Calculated properties

RuSbTe (space group Pmn2$_1$); DFT-r2SCAN; g(E$_F$): 0.48 per eV per atom
Ag$_2$GeO$_3$ (space group P2$_1$2$_1$2$_1$); DFT-HSE06; calculated E$_g$^dir: 1.33 eV; bandgap calculated with spin–orbit coupling (SOC): 1.30 eV [observed: Ag2GeO3 (phase not stated): band gap 1.8 eV]
Hf$_2$FeCo (space group P4/mmm); DFT-r2SCAN; Hf 5d partial density of states at the Fermi level per eV per Hf atom: 0.33; Fe 3d partial density of states at the Fermi level per eV per Fe atom: 0.43; Co 3d partial density of states at the Fermi level per eV per Co atom: 0.19
CoGaSn (space group C2/m); DFT-r2SCAN; atomic volume: 16.2 Å³/atom
YScAgAu (space group P4mm); DFT-r2SCAN; atomic volume: 21.5 Å³/atom
CrAsTe (space group Pca2$_1$); DFT-r2SCAN; mean Cr Bader volume: 12.2 Å³; mean As Bader volume: 23.9 Å³; mean Te Bader volume: 29.3 Å³
C$_{14}$H$_8$Br$_2$ (space group P2$_1$); r2SCAN+rVV10; mean C Bader volume: 10.6 Å³; mean H Bader volume: 6.5 Å³; mean Br Bader volume: 34.1 Å³
Zr$_4$CuAg (space group P4/mmm); DFT-r2SCAN; Zr 4d partial density of states at the Fermi level per eV per Zr atom: 0.58; Cu 3d partial density of states at the Fermi level per eV per Cu atom: 0.10; Ag 4d partial density of states at the Fermi level per eV per Ag atom: 0.031
La$_3$Rh$_2$In$_3$Ge (space group P$\bar{6}$2m); DFT-r2SCAN; V$_{zz}$(La): -7.83 ×10²¹ V/m²; quadrupole asymmetry parameter for lanthanum: 0.68; magnitude of e²qQ/h at the La site: 39.0 MHz; highest La NQR frequency: 7.95 MHz; V$_{zz}$(Rh): 14.7 ×10²¹ V/m²; quadrupole asymmetry parameter for rhodium: 0.00
ThBC (space group P4$_1$22); DFT-r2SCAN; incompressibility: 134 GPa
Na$_2$CuSb$_2$ (space group C2/m); r2SCAN+rVV10; λ at the reflectance dip: 550 nm; reflectance R(λ$_{dip}$): 34 %
HfCo$_2$Cu (space group P4/mmm); r2SCAN + spin-orbit coupling; MAE per unit volume: 1.80 MJ/m³; magneto-crystalline anisotropy energy E$_{MCA}$: 0.29 meV per magnetic atom; spin magnetization: 0.20 T
Rb3AuGe4 (space group Pmmn); DFT-r2SCAN; band gap pressure coefficient: -40.3 meV/GPa; calculated V(dE_g/dV): 0.75 eV; calculated volume deformation potential of the minimum direct band gap: -0.44 eV; bulk modulus −V(∂P/∂V): 18.7 GPa
Pt2Ag2Au5 (space group P-1); DFT-r2SCAN; g(E$_F$): 0.35 per eV per atom
C$_{21}$H$_{14}$BrClN$_2$ (space group P$\bar{1}$); r2SCAN+rVV10 shifted to the HSE06 gap; n(589 nm) at 48° from the b axis: 1.66; n(589 nm) at 43° from the b axis: 1.99; refractive index n for 589 nm light polarised at 37° to the c axis: 2.15
SrPtP (space group Pmc21); DFT-r2SCAN; shortest Pt–P distance: 2.29 angstrom; shortest Sr–P distance: 3.12 angstrom; shortest Sr–Pt distance: 3.13 angstrom
Zr$_2$Rh$_3$Ge (space group P6$_3$/mmc); DFT-r2SCAN; Re ε$_r$ at 633 nm wavelength: -5.9; dielectric loss factor ε″ at 633 nm wavelength: 29
Bi$_3$ScS$_6$ (space group R$\bar{3}$); r2SCAN+rVV10; m$_e$*: 0.57 m_e
Ca$_3$AgAu$_2$In$_3$ (space group P$\bar{6}$2m); DFT-r2SCAN (remark: metallic, and in good metals electrons carry most of the heat); Pugh's ductility index (B/G): 2.53; speed of longitudinal sound waves: 3.48 km/s; transverse wave speed c$_T$: 1.77 km/s; average elastic wave velocity v$_m$: 1.98 km/s; T$_{Debye}$: 205 K; minimal lattice thermal conductivity (k$_{min}$): 0.47 W/m·K
Ba$_2$Bi$_4$Sb (space group I4/mmm); r2SCAN+rVV10; unscreened plasma energy of the conduction electrons: 5.34 eV; minimum principal-axis bare plasma energy ħω_p,min: 4.14 eV; ħω of the lowest plasmon: 10.67 eV; −Re(ε)/Im(ε) at a wavelength of 633 nm: 1.9; opaque-surface solar absorptance α$_{sol}$: 26 %; daylight transmission at 10 nm thickness: 45 %
YRuGa$_4$ (space group P2$_1$/m); DFT-r2SCAN; shortest Ru–Ga distance: 2.45 angstrom; shortest Ga–Ga distance: 2.56 angstrom; shortest Y–Ga distance: 2.94 angstrom
MnPd$_4$Pt (space group P2/m); DFT-r2SCAN; largest local spin moment inside an integration sphere: 4.13 Bohr magnetons
AuSn$_2$ (space group I4/mcm), 119Sn Mössbauer effect; DFT-r2SCAN; Sn Mössbauer isomer shift with respect to CaSnO$_3$ or SnO$_2$: 2.78 mm/s; Sn quadrupole splitting: -0.61 mm/s; V$_{zz}$(Sn): 6.39 ×10²¹ V/m²; quadrupole asymmetry parameter for tin: 0.96
C$_8$H$_{20}$AlNO (space group P$\bar{1}$); r2SCAN+rVV10; magnitude of e²qQ/h at the Al site: 22.7 MHz; highest Al NQR frequency: 6.12 MHz; V$_{zz}$(O): 20.3 ×10²¹ V/m²; quadrupole asymmetry parameter for oxygen: 0.41; magnitude of e²qQ/h at the O site: 12.5 MHz; highest O NQR frequency: 3.65 MHz
BaNi$_2$Cu (space group R3m); DFT-r2SCAN; formation energy per atom: 0.01 eV/atom
Ba$_2$PdZn$_4$Si$_3$ (space group P$\bar{4}$m2); DFT-r2SCAN; perceptual lightness L*: 78; a* value: -2; CIELAB b* (+ yellow, − blue): -2; colour coordinate C* (CIELAB): 3
TaMn$_4$Pt$_{15}$ (space group P4/mmm); DFT-r2SCAN; Ta 5d partial density of states at the Fermi level per eV per Ta atom: 0.33; Mn 3d partial density of states at the Fermi level per eV per Mn atom: 0.16; Pt 5d partial density of states at the Fermi level per eV per Pt atom: 0.70
BaSr11Al4O16F4 (space group P422); DFT-r2SCAN; shortest Al–O distance: 1.77 angstrom; shortest Sr–O distance: 2.46 angstrom; shortest Sr–F distance: 2.52 angstrom; shortest Ba–F distance: 2.86 angstrom
C$_6$H$_{11}$NO$_4$ (space group C2); DFT-HSE06; calculated E$_g$^dir: 6.42 eV; bandgap calculated with spin–orbit coupling (SOC): 6.42 eV
C$_6$H$_8$Na$_2$O$_{11}$S$_2$ (space group P$\bar{1}$); r2SCAN+rVV10; atomic volume: 9.6 Å³/atom [observed: volume 10.00 Å³/atom (100 K, diffraction)]
Ba$_3$BiSc$_2$O$_9$ (space group P$\bar{3}$m1); DFT-r2SCAN; number of 3d electrons per scandium atom in filled states: 1.3; occupied Sc 3d band centre relative to E$_F$: -2.17 eV; number of 2p electrons per oxygen atom in filled states: 5.1; occupied O 2p band centre relative to E$_F$: -1.57 eV
Ag$_5$InCl$_{12}$ (space group P$\bar{1}$); r2SCAN+rVV10; number of 4d electrons per silver atom in filled states: 9.6; mean energy of the filled silver 4d states measured from the valence band edge: -3.10 eV; number of 5s electrons per indium atom in filled states: 0.8; mean energy of the filled indium 5s states measured from the valence band edge: -7.24 eV; number of 5p electrons per indium atom in filled states: 1.4; number of 3p electrons per chlorine atom in filled states: 5.4